Simulation summary

Compound, Symmetry, System, Theory, Remark, Result, lab value
CdHgSeTe, R3m, -, DFT (LDA), without LO-TO splitting, highest-frequency Γ mode without LO–TO splitting 170 cm⁻¹, -
CaO, -, "(001) in-plane biaxial strain of +3%, no out-of-plane cell relaxation", PBEsol+D4, without LO-TO splitting, highest-frequency Γ mode without LO–TO splitting 287 cm⁻¹, unstrained CaO (Fm-3m): highest zone-centre phonon = 295 cm⁻¹ (infrared dielectric response)
Hf2O8TaY, I-4, -, DFT-PBEsol, -, atomic volume 11 Å3/atom, -
BTaC2, P63mc, on the lattice of BVC2, DFT-PBEsol, -, average nearest-neighbour interatomic distance 1.750 Å; average of the 4 shortest interatomic distances from the Ta site 2.070 Å, -
MoNb2N3, P4/mmm, -, DFT-r2SCAN, -, electronic DOS in a window of about ±0.4 eV centered on the Fermi energy 0.504 states/eV per atom, -
Ga2AlAs3, Imm2, +1.6% biaxial strain in the (001) plane, GLLB-SC, -, calculated band-gap energy 1.3 eV, -
AlAs3In2, P3m1, same cell size and shape as In2AlP3, HSE06@PBE, -, calculated band-gap energy 1.6 eV, -
AlCa2O6Ta, P4/mmm, -, r2SCAN+D3(BJ), -, softest optical mode frequency at q = 0 (negative if unstable) -83.00 cm⁻¹, -
ordered HfSe1.5S0.5, -, "freestanding sheet, uniaxial strain of +1.6% parallel to the shortest primitive vector", DFT-PBEsol, -, effective mass of electrons 0.31 mₑ, -
AgI, F-43m, "+3% biaxial strain in the (001) plane, other dimensions held", DFT-PBE, -, strain energy Es 10.21 meV/atom; mean in-plane normal stress in the tension-positive convention 1.399 GPa, -
ordered Zr0.5Ti0.5O2, I-4m2, (001)-plane biaxial strain: +0.8%, DFT-PBE, -, atomic volume 13 Å3/atom, -
BBaHSi, P3m1, -, DFT-PBE, -, enthalpy of formation -0.1 eV per atom, -
Fe3Si, Fm-3m, same cell size and shape as Fe3Al, TPSS, -, electronic DOS in a window of about ±0.2 eV centered on the Fermi energy 0.779 states/eV per atom; average Fermi velocity 2.887 10⁵ m/s; near-EF spin polarization -19.58 %; maximum local spin moment 2.549 μB, "unstrained Fe3Si (DO3 ordered, Fm-3m): ordered moment = 1.35 μB (for Fe, polarized neutron diffraction)"
SSeSn2Te2, Pm, -, DFT-r2SCAN, -, electronic DOS in a window of about ±0.2 eV centered on the Fermi energy 0.192 states/eV per atom, -
1T-Se2Zr, -, -, DFT (LDA), -, VRH shear modulus G 25.51 GPa; E_VRH 61.77 GPa; Poisson's ratio νH in the Hill approximation 0.211, -
PdTe2, -, "sheet, -1% biaxial strain in its plane", HSE06@PBE, -, calculated band-gap energy 1.9 eV, -
Se8TiWZr2, -, freestanding sheet, WC, -, electron work function 5.0 eV, -
ordered GeS0.5Se0.5, P4/mmm, -, PW91, -, atomic volume 22 Å3/atom, -
O2Ti (anatase), -, uniaxial strain ε = -1.5% along [001], Buckingham (force field), -, strain energy Es 1.355 meV/atom; longitudinal stress in uniaxial tension (+) or compression (−) -2.574 GPa, -
ordered AlP0.5As0.5, P-4m2, same cell size and shape as Ga2PAs, HSE06@PBE, -, calculated band-gap energy 1.8 eV, -
CaCeRu2O6, R32, at 2 GPa, PBEsol+U, -, electronic DOS in a window of about ±0.2 eV centered on the Fermi energy 0.621 states/eV per atom; near-EF spin polarization -27.45 %; maximum local spin moment 0.714 μB, -
Cr2O7Te2, Imma, -, DFT-r2SCAN, -, net spin moment 0.7 μ_B/atom, -
NbO8TaY2, Immm, -, HSE06@PBE, -, calculated band-gap energy 4.4 eV, -
BC8 Si, -, -, DFT (LDA), doubtful: it includes the strain energy of another functional's geometry, relative energy E_rel (reference: Cmcm structure) 22.33 meV/atom, -
BiCl3, -, "freestanding sheet, uniaxial ΔL/L0 = -0.8% along the in-plane direction orthogonal to a shortest lattice vector", DFT-HSE06, -, calculated band-gap energy 4.3 eV, -
wurtzite InP, P63mc, -, PET-MAD-S 1.6+D3(BJ) (machine-learned potential), without LO-TO splitting, highest-frequency Γ mode without LO–TO splitting 329 cm⁻¹, "InP (zincblende, F-43m): highest zone-centre phonon = 308.2 cm⁻¹ (4.2 K, quoted from earlier work)"
Ta4MoS8, P-3m1, -, PBE+D3(BJ), -, lattice parameter a 3.280 Å; c-axis lattice parameter 24.01 Å; theoretical density 7.992 g/cm³; average nearest-neighbour interatomic distance 2.463 Å; shortest Ta nearest-neighbour distance 2.457 Å; largest Ta–ligand distance in the first coordination shell 2.475 Å, -
HfZr2SiO8, C2/m, -1% uniaxial strain along [100], HSE06@PBE, -, calculated band-gap energy 4.5 eV, -
vacancy-ordered double perovskite Cl6Rb2Te, Fm-3m, (001)-plane biaxial strain: -3.6%, DFT-PBEsol, -, calculated lowest direct bandgap 2.733 eV, -
CsNO, Amm2, -, DFT-PBEsol, -, atomic volume 20 Å3/atom, -
EuGe2Ru2, I4/mmm, -, DFT-PBE, -, net spin moment 1.4 μ_B/atom, -
ordered Hf0.5Zr0.5O2, I41/a, -, TPSS, -, calculated band-gap energy 4.5 eV, -